cubic BaF2 (space group Fm-3m), +0.8% uniaxial strain along [111] | rSCAN | theoretical minimum direct band gap: 7.312 eV [expt.: unstrained BaF2 (Fm-3m): smallest direct gap = 11.0 eV (far-UV reflectance)]
CuPt-ordered Ga2PAs (space group R3m), on the lattice of Al2PAs | revPBE | theoretical minimum direct band gap: 1.014 eV [expt.: GaP0.5As0.5 (alloy, F-43m): smallest direct gap = 2.04 eV (polycrystal, 1e+17 carriers per cm³, 300 K, electroreflectance)]
dimagnesium silicate (space group P-3m1) | RPBE | theoretical minimum direct band gap: 3.121 eV [expt.: Mg2SiO4 (forsterite, Pnma): band gap = 8.8 eV]
Sc2InGaN4 (space group Pmm2) | HSE | theoretical minimum direct band gap: 2.999 eV
ordered InP0.75As0.25 (space group P-4m2) | HSE | theoretical minimum direct band gap: 0.927 eV
TiSi2O6 (space group C222), with the lattice vectors of GeSi2O6 | r²SCAN | theoretical minimum direct band gap: 5.043 eV
t-zirconium(IV) oxide, biaxially strained by +2% in the (001) plane, cell otherwise fixed | GW (G0W0 from PBE) | theoretical minimum direct band gap: 5.236 eV [expt.: ZrO2 (tetragonal, P42/nmc): smallest direct gap = 5.87 eV (film, nanostructure, 5 nm layers in Al2O3 nanolaminate, Al2O3 absorption subtracted, optical transmission and reflection)]
WMoS2Se2 (space group P-6m2), biaxially strained by +3% in the (0001) plane, cell otherwise fixed | r²SCAN (remark: doubtful: the gap is so narrow that the bands may be crossed or inverted) | theoretical minimum direct band gap: 0.390 eV [expt.: WMoS2Se2 (alloy, P63/mmc): optical gap = 1.74 eV (nanostructure, UV-Vis absorbance)]
HfTi2O6 (space group C222), at 4 gigapascals | PBEsol0 | theoretical minimum direct band gap: 6.332 eV
perovskite magnesium metagermanate (space group Pnma), uniaxial [001] strain of +3% | HSE06@PBE | theoretical minimum direct band gap: 4.452 eV [expt.: unstrained MgGeO3 (Pbca): optical gap = 5.68 eV (polycrystal, 295 K, diffuse reflectance)]
In2SbI (space group P63mc), -1% biaxial strain in the (0001) plane | HSE | theoretical minimum direct band gap: 1.196 eV
Sn2ZnO3 (space group C2/m), +3% biaxial strain in the (001) plane, other dimensions held | HSE06@PBE | theoretical minimum direct band gap: 2.465 eV